Simulation summary

- HfNbC2 (space group R-3m): r2SCAN+rVV10 modulus of rigidity 211 GPa, Young modulus 508 GPa
- Ag3Al (space group Pmmn): r2SCAN modulus of rigidity 24 GPa, Young modulus 66 GPa
- SmSb3Se6 (space group P21/m): r2SCAN+rVV10 modulus of rigidity 15 GPa, Young modulus 38 GPa
- ScNbNi6 (space group P63/mmc): r2SCAN modulus of rigidity 96 GPa, Young modulus 248 GPa
- Rb2Pb2O3 (space group I213): r2SCAN modulus of rigidity 12 GPa, Young modulus 32 GPa
- KFeMo2O8 (space group P-3m1): r2SCAN+U modulus of rigidity 24 GPa, Young modulus 60 GPa
- TlHo3Te2 (space group Immm): r2SCAN+rVV10 modulus of rigidity 35 GPa, Young modulus 90 GPa
- ScVO4 (space group Cmcm): r2SCAN+U modulus of rigidity 50 GPa, Young modulus 127 GPa
- K2DyCl5 (space group Pnma): r2SCAN+rVV10 modulus of rigidity 15 GPa, Young modulus 37 GPa
- ZnP2 (space group C2/c): r2SCAN+rVV10 modulus of rigidity 55 GPa, Young modulus 135 GPa; vs experiment: ZnP2 (P41212): shear modulus = 39.3 GPa (single crystal, ultrasonic velocities)
- zircon DyVO4: r2SCAN+rVV10 modulus of rigidity 55 GPa, Young modulus 147 GPa
- Zr2Hg3In3 (space group Pmmm): r2SCAN+rVV10 modulus of rigidity 48 GPa, Young modulus 123 GPa
- Sc2InTe4 (space group Cmcm): r2SCAN+rVV10 modulus of rigidity 22 GPa, Young modulus 58 GPa
- WIr2Zn (space group P4/mmm): r2SCAN modulus of rigidity 144 GPa, Young modulus 367 GPa
- Ac2SnTe (space group I41/amd): r2SCAN modulus of rigidity 28 GPa, Young modulus 69 GPa
- SrMg (space group Pm-3m): r2SCAN modulus of rigidity 12 GPa, Young modulus 31 GPa
- scheelite HoVO4: r2SCAN modulus of rigidity 67 GPa, Young modulus 178 GPa
- Ti7VN8 (space group Fm-3m): r2SCAN+rVV10 modulus of rigidity 205 GPa, Young modulus 500 GPa
- Y5MgAl3 (space group P63/mcm): r2SCAN modulus of rigidity 38 GPa, Young modulus 92 GPa
- ScFe6Sn6 (space group P6/mmm): r2SCAN modulus of rigidity 65 GPa, Young modulus 163 GPa
- Zr3Co2Ge3 (space group Cmcm): r2SCAN modulus of rigidity 87 GPa, Young modulus 218 GPa
- Ir2Pd (space group Immm): r2SCAN modulus of rigidity 153 GPa, Young modulus 394 GPa
- B2 RuGa (space group Pm-3m): r2SCAN+rVV10 modulus of rigidity 107 GPa, Young modulus 280 GPa
- orthorhombic Ni4Nb2O9 (space group Pbcn): r2SCAN+U modulus of rigidity 77 GPa, Young modulus 201 GPa